Calculated properties

PBEsol run on NiAs-type chromium(II) telluride finished: volume per atom = 20.9 Å3/atom [lab value: volume 21.31 Å³/atom (diffraction)]
MACE-MPA-0 (machine-learned potential) run on NaLiSbNbO6 (space group R3, rhombohedral) finished: volume per atom = 11.6 Å3/atom
PBE run on chalcopyrite ZGP (space group I-42d, tetragonal) finished: volume per atom = 20.6 Å3/atom [lab value: volume 20.05 Å³/atom (diffraction)]
PBEsol run on BiBaO2Br (space group I4mm, tetragonal) finished: volume per atom = 22.1 Å3/atom
PET-MAD-S 1.6 (machine-learned potential) run on Cu4IBr3 (space group P-43m, cubic) finished: volume per atom = 23.7 Å3/atom
rigid-ion Morse (force field) run on Zr4CaSrBa2O12 (space group I4/mmm, tetragonal) finished: volume per atom = 14.5 Å3/atom
PET-OMAD-S (machine-learned potential) run on Ga3AsP2 (space group Cmc2_1, orthorhombic) finished: volume per atom = 20.9 Å3/atom
PET-MAD-S 1.6 (machine-learned potential) run on IrRu (space group C2/m, monoclinic) finished: volume per atom = 13.9 Å3/atom
PET-OMAD-S (machine-learned potential) run on delafossite copper indium oxide (space group R-3m, rhombohedral) finished: volume per atom = 13.7 Å3/atom [lab value: volume 13.60 Å³/atom (diffraction)]
SevenNet-0 (machine-learned potential) run on Sn3Ge5 (space group R3, rhombohedral) finished: volume per atom = 25.9 Å3/atom
r2SCAN run on TiNbVTaO8 (space group Pm) finished: volume per atom = 11.3 Å3/atom
MACE-MPA-0+D3(BJ) (machine-learned potential) run on SnGeO4 (space group P2_1/c, monoclinic) finished: volume per atom = 10.0 Å3/atom